formula & symmetry & functional & ΔE_f [eV/atom] & observed \\
\hline
V₂Si₄O₁₁ & P-1, triclinic & r²SCAN+U & -2.86 & - \\
AlInFeF₆ & C2, monoclinic & r²SCAN+U & -2.94 & - \\
Ga7Te10 & R32 & r²SCAN+rVV10 & -0.39 & formation enthalpy = -0.584 eV per atom (relying on a tabulated enthalpy of Ga₂Te₃, at 298 K, by the electromotive force method) \\
AgBa₂TeO₆ & I4/m, tetragonal & r²SCAN & -1.88 & - \\
V₅O₉ & P1, triclinic & r²SCAN+U & -2.50 & V5O9 (P-1): formation enthalpy = -3380.4 kJ/mol, or -2.5025 eV/atom (298 K) \\
TaCoSr₂O₆ & Fm-3m, cubic & r²SCAN+U & -2.87 & - \\
SnCs₂Ge₃O₉ & P6₃/m, hexagonal & r²SCAN & -1.94 & - \\
WTl₂Cl₆ & I4/mmm, tetragonal & r²SCAN+U+rVV10 & -1.17 & - \\
SmLiO₂ & P2₁/c, monoclinic & r²SCAN & -3.08 & - \\
Sr₂OTe & P4/nmm, tetragonal & r²SCAN+rVV10 & -2.54 & - \\
Al₃AsSe₃ & Cm, monoclinic & r²SCAN+rVV10 & -0.87 & - \\
1T''-VTe₂ & - & r²SCAN+rVV10 & -0.45 & - \\
Ta₃S₅ & P1, triclinic & r²SCAN & -1.24 & - \\
AuSm₃O₆ & P-1, triclinic & r²SCAN & -2.92 & - \\
HgCdTe2 & Pmn21 & r²SCAN+rVV10 & -0.33 & - \\
SnHgAg₂S₄ & Pmn2₁, orthorhombic & r²SCAN+rVV10 & -0.29 & - \\